Calculated properties

Task: estimate the r2SCAN+rVV10 result for MoO6Sr2Zn (space group P2_1/c).
Answer: volume per atom 12 Å³ per atom
As measured, MoO6Sr2Zn (I4/m) has a volume of 12.46 Å³/atom (diffraction).

Q: What does r2SCAN+rVV10 give for Mg2Al2Se4S (space group P-3m1)?
A: The volume per atom is 22 Å³ per atom.

Q: What does r2SCAN+rVV10 give for BiNi2Te2 (space group P63/mmc)?
A: The volume per atom is 22 Å³ per atom.

Q: What does r²SCAN give for W6Fe6C (space group Fd-3m)?
A: The volume per atom is 13 Å³ per atom.
As measured, it has a volume of 12.56 Å³/atom (diffraction).

Q: What does HSEsol give for O5Sr2Zn3 (space group Immm)?
A: The volume per atom is 13 Å³ per atom.

Q: What does r2SCAN+rVV10 give for Cs2SnTe4 (space group Pnma)?
A: The volume per atom is 42 Å³ per atom.

Task: estimate the r²SCAN result for CeHfNi2 (space group Amm2).
Answer: volume per atom 18 Å³ per atom

Task: estimate the HSEsol result for O15Pb5Ti4Zr (space group Cmm2).
Answer: volume per atom 13 Å³ per atom

Task: estimate the r2SCAN+rVV10 result for F2OPb2 (space group P4_2/nmc).
Answer: volume per atom 19 Å³ per atom
When it is measured, the volume is 19.02 Å³/atom (diffraction).

Q: What does r2SCANh give for C15O48PbTi8 (space group P1)?
A: The volume per atom is 12 Å³ per atom.

Task: estimate the r²SCAN result for L12 Ga3Sc.
Answer: volume per atom 17 Å³ per atom
Experiment gives it a volume of 17.17 Å³/atom (diffraction).

Task: estimate the r²SCAN result for Heusler AlCu2Sc.
Answer: volume per atom 15 Å³ per atom

Task: estimate the r²SCAN result for Nb2OsTi8 (space group C2/m).
Answer: volume per atom 17 Å³ per atom

Task: estimate the r²SCAN result for C2NiSc (space group P4/nmm).
Answer: volume per atom 10 Å³ per atom

Q: What does GGA-PBEsol give for YHf3N4 (space group P63/mmc)?
A: The volume per atom is 12 Å³ per atom.

Q: What does r2SCAN+U give for AgAs7Mn6O24 (space group P2_1/m)?
A: The volume per atom is 13 Å³ per atom.

Q: What does r2SCAN+rVV10 give for Ni2Sc2Sn (space group P4/mbm)?
A: The volume per atom is 17 Å³ per atom.
Experiment gives Ni2Sc2Sn (P4/mbm) a volume of 17.00 Å³/atom (diffraction).

Q: What does r²SCAN give for Ge2Te2Zr5 (space group Cmce)?
A: The volume per atom is 21 Å³ per atom.

Q: What does GGA-PBEsol give for B2IrV2 (space group Pnnm)?
A: The volume per atom is 10 Å³ per atom.

Task: estimate the r2SCAN+U result for MnO56P16W7 (space group P-1).
Answer: volume per atom 13 Å³ per atom

Q: What does r2SCANh give for BN26Y27 (space group Fm-3m)?
A: The volume per atom is 15 Å³ per atom.

Task: estimate the r²SCAN result for O3ScV (space group Ibca).
Answer: volume per atom 11 Å³ per atom

Q: What does HSE give for AgSbTe (space group C2/m)?
A: The volume per atom is 30 Å³ per atom.

Task: estimate the r²SCAN result for Ga2Sc7Te2 (space group Imm2).
Answer: volume per atom 23 Å³ per atom